Crystal	Space group	System	observed	Method	Remark	Result
pseudobrookite-type Al₂O₅Ti	-	(110)-oriented surface, slab: large	-	the study of adsorption in HSE06 (starting from r2SCAN's structures)	-	HSE06 adsorption energy of CO -0.49 eV
Nb₂O₁₄Ti₅	Cmmm	-	-	r²SCAN	-	formation energy -3.16 eV per atom
TlPd2Se3	P-3m1	(0001) surface	-	the study of adsorption in HSE06+D4 (starting from r2SCAN+rVV10's structures)	-	HSE06-D4 Ead of O 2.34 eV; HSE06-D4 Ead of S 0.72 eV; E_ads(O) − E_ads(S) (HSE06+D4) 1.611 eV
P	C2/m	-	P (red): cohesive energy = 332.2 kJ/mol (atomization enthalpy at 298 K); P (white, I-43m): density = 1.823 g/cm³ (298 K)	r2SCAN+rVV10	-	ρ 1.99 g/cm^3; decomposition energy (negative if stable) 171 meV/atom; cohesive energy 3.38 eV per atom
CeMoF6	Fm-3m	-	-	r2SCAN+U	-	ρ 3.49 g/cm^3; decomposition energy (negative if stable) 88 meV/atom
Ba₂₄FeO₄₀Sn₇	C2	-	-	r²SCAN	-	formation energy -2.55 eV per atom
AlHfZn₂	P4/mmm	(110)-oriented surface	-	GGA-PBEsol	-	work function Φ 4.20 eV
C40 CrSi₂	P6₂22	-	-	r²SCAN	-	elongation of the Wulff polyhedron 1; degree of flatness of the equilibrium particle shape 1.02; average surface energy of the equilibrium crystal shape 2.179 J m-2; E_form (5 nm NP) -0.047 eV per atom; equilibrium crystal shape (ECS) sphericity Ψ 0.95
B₂O₅SrZn	C2	-	-	r²SCAN	-	total magnetic moment per atom 0.00 Bohr magnetons per atom
alpha-O₅TiY₂	-	neutral yttrium-site vacancy, Y-rich growth conditions	-	r²SCAN	-	formation energy 14.03 eV
Li2CaGd3Ru2O12	P1	-	-	r²SCAN	the magnetic order is undecided	total magnetic moment per atom 0.00 Bohr magnetons per atom
LaCrO3	Pnma	-	volume = 11.71 Å³/atom (298 K, diffraction)	r2SCAN+rVV10	-	mean atomic volume 11.6 Å^3/atom